SrYPb6 (space group Fm-3m) | LDA | density of states within about 0.4 eV of the Fermi energy: 0.456 states/eV per atom
CaLa2CrO6 (space group R-3) | N12 | density of states within about 0.4 eV of the Fermi energy: 0.377 states/eV per atom | spin polarization near the Fermi level: 100 % | largest local spin magnetic moment μ_spin: 1.867 Bohr magnetons
wurtzite-derived beryllium silicon nitride(0 1 0) slab, 11.5 Å film | HSE06 | average nearest-neighbor distance: 1.700 Å | film thickness (nucleus to nucleus): 10.06 Å | minimum interatomic distance: 1.614 Å
trititanium aluminide(1 0 0) slab (space group I4/mmm), 5.9 Å film | GGA-PBEsol | surface energy γ: 2.03 J/m²
Zr6CI12 (space group R-3), neutral point defect H_i, 38-atom cell, from the pure elements | HSE06 | E_form: 0.26 eV
VSiTe (space group P4/nmm), freestanding sheet, 2 layers | r²SCAN | density of states within about 0.2 eV of the Fermi energy: 0.563 states/eV per atom
dinickel silicide(1 1 1) slab (space group Fm-3m), 15.2 Å film | GGA-PBEsol | surface energy γ: 1.61 J/m²
Ta2WN3(11-20) slab (space group P-6m2), 8.7 Å film | GGA-PBEsol | density of states within about 0.2 eV of the Fermi energy: 0.376 states/eV per atom
LaRuRhAs2 (space group I-4m2), neutral point defect H_i, 25-atom cell, from the pure elements | GGA-PBEsol | E_form: 0.28 eV
In2AlN3 (space group P3m1), neutral point defect V_In (site 2 of 4), 36-atom cell | r²SCAN | average nearest-neighbor outward relaxation at the defect site: 0.147 Å | largest atomic shift in the host crystal: 0.168 Å
bcc niobium metal, point defect Fe_Nb, 1 in 32 | WC | density of states within about 0.4 eV of the Fermi energy: 1.329 states/eV per atom
MgZn3Te4 (space group Amm2), point defect Au_Zn (site 2 of 2), 1 in 12 | r²SCAN+D3(BJ) | substitution energy E_sub: 1.68 eV
Hf2AsP(10-10) slab (space group R-3m), 6.4 Å film | r²SCAN | E_vac − EF: 4.30 eV
YAuBi2 (space group P4/mmm), Sn substituting for Bi, 1 in 16 | HSE06 | density of states within about 0.4 eV of the Fermi energy: 0.405 states/eV per atom
Ti3Ir (space group Immm) | PET-OMat-S (machine-learned potential) | G_Hill: 67.12 GPa | Young's modulus E in the Hill approximation: 175.4 GPa | Poisson's ratio νH in the Hill approximation: 0.307 | longitudinal wave velocity of the polycrystalline aggregate: 5.221 km s⁻¹ | shear sound speed (polycrystalline): 2.756 km s⁻¹ | Debye temperature from elastic wave velocities: 365.8 K [measured: Ti3Ir (Pm-3n): Debye temperature 239 K (polycrystal, calorimetric, T³ term of the low-temperature heat capacity)]
GaAlAs2 (space group P-3m1), (11-20) surface, 5.6 Å film | r²SCAN+rVV10+SOC (remark: doubtful: it includes the strain energy of another functional's geometry) | surface energy γ: 0.77 J/m²
barium triselenide (space group Cmcm), point defect P_Se (5-fold site), 1 in 24 | r²SCAN | total spin magnetic moment of the cell: 1 Bohr magnetons | largest local spin magnetic moment μ_spin: 0.314 Bohr magnetons
Pt5Cu3 (space group P1), point defect Zn_Pt (site 4 of 5), 1 in 15 | PET-OMat-S (machine-learned potential) | substitution energy E_sub: -0.87 eV
Nb2Pt2Ag5Pd3 (space group Cm) | HSE06 | calculated E_gap: 0.00 eV
Mg6STeSe4 (space group C2/m) | PET-OMat-S (machine-learned potential) | shear sound speed (polycrystalline): 3.117 km s⁻¹ | Debye temperature from elastic wave velocities: 370.3 K
TiTaNb2C3 (space group R3m) | GGA-PBEsol | V/N: 11.9 Å3/atom
CdZn2S2Se(10-10) slab (space group P6_3mc), 10.3 Å film | HSEsol | calculated E_gap: 2.57 eV
Zr2SnPtSe8 (space group P3m1), S substituting for Se (site 3 of 8), 1 in 32 | rVV10 | substitution energy E_sub: -0.56 eV
Ba2AuCu (space group Amm2), neutral point defect V_Ba (6-fold site), 24-atom cell, from the pure elements | GGA-PBEsol | E_form: 1.81 eV